ordered Cd$_{0.5}$Hg$_{0.5}$S$_{0.5}$Se$_{0.5}$ (P3m1, No. 156) by GGA-PBE (remark: doubtful) => isotropic shear modulus μ (Hill approximation) 14.10 GPa, E$_{Hill}$ 38.45 GPa, C$_{11}$ 66.72 GPa, C$_{12}$ 40.93 GPa, C$_{13}$ 31.98 GPa, C$_{33}$ 77.55 GPa
Sr$_3$ZrTi$_2$O$_9$ (P-3m1, No. 164) by rigid-ion Morse (force field) => isotropic shear modulus μ (Hill approximation) 92.40 GPa, E$_{Hill}$ 234.7 GPa, C$_{11}$ 297.7 GPa, C$_{12}$ 110.1 GPa, C$_{13}$ 102.3 GPa, C$_{33}$ 307.3 GPa
SiC (Imm2, No. 44) by MACE-MPA-0 (machine-learned potential) => isotropic shear modulus μ (Hill approximation) 86.04 GPa, E$_{Hill}$ 221.4 GPa, Poisson's ratio (Voigt–Reuss–Hill average) 0.287, v$_L$ (polycrystal) 9.931 km/s, speed of sound (shear waves, polycrystal) 5.431 km/s, θ$_D$ from elastic constants 800.8 K [expt.: SiC (3C, F-43m): Debye temperature = 1200 K (300 K); SiC (hexagonal (α)): shear modulus = 192 GPa (ceramic, 293 K, high purity, hot-pressed powder); SiC (phase not stated): longitudinal speed of sound = 12000 m/s (ceramic, sintered, typical value), transverse speed of sound = 7.54 km/s (ceramic, armour-grade tile, density 3.152 g/cm3, ultrasonic); SiC (α, P63mc): Young's modulus = 466 GPa (ceramic, sintered, Hexoloy), Poisson's ratio = 0.14 (ceramic, sintered)]
cubic perovskite PbSnO3 (Pm-3m) by PET-OMat-S (machine-learned potential) => isotropic shear modulus μ (Hill approximation) 79.09 GPa, E$_{Hill}$ 200.6 GPa, C$_{11}$ 258.9 GPa, C$_{12}$ 86.76 GPa, C$_{44}$ 74.74 GPa
wurtzite InAs (P6$_3$mc, No. 186) by GFN1-xTB (tight binding) => isotropic shear modulus μ (Hill approximation) 14.91 GPa, E$_{Hill}$ 40.91 GPa, ΔE relative to the ZB phase -3.07 meV atom⁻¹, Poisson's ratio (Voigt–Reuss–Hill average) 0.372, Vickers hardness (empirical model) 2.252 GPa, v$_L$ (polycrystal) 3.608 km/s [expt.: InAs (F-43m): shear modulus = 28 GPa, Young's modulus = 74 GPa, Poisson's ratio = 0.282 (isotropic average of measured elastic constants), microindentation hardness = 380 kgf/mm², longitudinal speed of sound = 4.2 km/s]
ordered Hf$_{0.5}$Zr$_{0.5}$GeSi (C2, No. 5) by MACE-MPA-0 (machine-learned potential) => isotropic shear modulus μ (Hill approximation) 83.07 GPa, E$_{Hill}$ 205.1 GPa
Ga$_3$P$_2$As (Imm2, No. 44) by PET-OMat-S (machine-learned potential) => isotropic shear modulus μ (Hill approximation) 45.38 GPa, E$_{Hill}$ 111.9 GPa, Poisson's ratio (Voigt–Reuss–Hill average) 0.233, Vickers hardness (empirical model) 6.852 GPa, v$_L$ (polycrystal) 5.447 km/s, speed of sound (shear waves, polycrystal) 3.213 km/s
ordered Mg$_{0.4}$Zn$_{0.6}$O (Imm2, No. 44) by rigid-ion Morse (force field) => isotropic shear modulus μ (Hill approximation) 34.63 GPa, E$_{Hill}$ 95.90 GPa, Poisson's ratio (Voigt–Reuss–Hill average) 0.385, v$_L$ (polycrystal) 6.370 km/s, speed of sound (shear waves, polycrystal) 2.757 km/s, θ$_D$ from elastic constants 406.9 K